Simulation summary

Crystal & Symmetry & Case & expt. & Method & Volume [Å³/atom] \\
\hline
monoclinic Ga5InP2As4 & Pm & +2.4% biaxial strain in the (001) plane & - & PET-OMAD-S (machine-learned potential) & 23.5 \\
tetragonal potassium gold hydride (KAuH3) & I4/mmm & - & - & MS1 & 15.0 \\
ThCr2Si2-type Pd2BaAs2 & I4/mmm & at 1.5 GPa & - & OFR2 & 20.4 \\
triclinic C4H6O2Se2 & P-1 & - & - & rVV10 & 11.4 \\
ZnGeP2 & R3m & - & ZnGeP2 (I-42d): volume = 20.05 Å³/atom (diffraction) & DFT-r2SCAN & 20.1 \\
AgCO3 & R-3c & +3% biaxial strain in the (0001) plane & - & DFT-r2SCAN & 11.5 \\
monoclinic ordered Y3Sc0.5In0.5N4 & P2/m & -1.6% uniaxial strain along [100] & - & PET-OMat-S (machine-learned potential) & 14.0 \\
orthorhombic NaFr3BrCl3 & Amm2 & - & - & mBEEF & 41.7 \\